First-principles data

formula & space group & system & theory & remark & result & measured \\
\hline
lanthanum scandate (LaScO$_3$) & P$\bar{6}$m2 & - & HSE06 & - & theoretical E$_g$^dir 3.380 eV; reciprocal of the direction-averaged inverse hole effective mass 1.485 mₑ & LaScO3 (Pnma): band gap 6.0 eV (onset of optical conductivity) \\
In4NAs2Sb & I-4 & - & HSEsol+SOC & doubtful: the gap is so narrow that the bands may be crossed or inverted & theoretical E$_g$^dir 0.102 eV & - \\
Cd$_3$S$_2$Se & P6$_3$mc & - & PBEsol & - & theoretical E$_g$^dir 0.718 eV & - \\
chalcopyrite copper aluminum disulfide & I$\bar{4}$2d & - & HSE06 & - & theoretical E$_g$^dir 3.210 eV & band gap 3.5 eV (chalcopyrite) \\
Li$_2$TlInI$_4$ & P2/m & - & PBEsol & - & theoretical E$_g$^dir 2.225 eV & - \\
strontium orthostannate (Sr$_2$SnO$_4$) & Cmce & - & mBEEF & - & theoretical E$_g$^dir 3.680 eV & optical gap 4.6 eV (roughly, at an unstated temperature, by optical absorption) \\
RbAg$_3$Te$_2$ & P$\bar{3}$m1 & -0.8% isotropic strain within the (0001) plane & PBEsol+D3(BJ)+SOC & - & theoretical E$_g$^dir 1.645 eV & - \\
Rb$_2$KAu$_3$Bi$_2$ & R$\bar{3}$m & - & LDA & - & theoretical E$_g$^dir 1.063 eV & - \\
In$_2$TiF$_6$ & C2/m & shear strain of +1.5% between the [001] and [010] directions & LDA & - & theoretical E$_g$^dir 1.396 eV & - \\
ordered Sn$_{0.75}$Ge$_{0.25}$O$_2$ & R$\bar{3}$ & - & HISS+SOC & - & theoretical E$_g$^dir 3.843 eV & - \\
ordered In$_{0.5}$Al$_{0.5}$P$_{0.5}$Sb$_{0.5}$ & Pmm2 & - & MGGAC & - & theoretical E$_g$^dir 1.199 eV & - \\
Au$_3$NbSe$_2$Te$_2$ & Cmm2 & in the Ag$_3$NbSe$_2$Te$_2$ lattice & HSE06 & - & theoretical E$_g$^dir 1.957 eV & - \\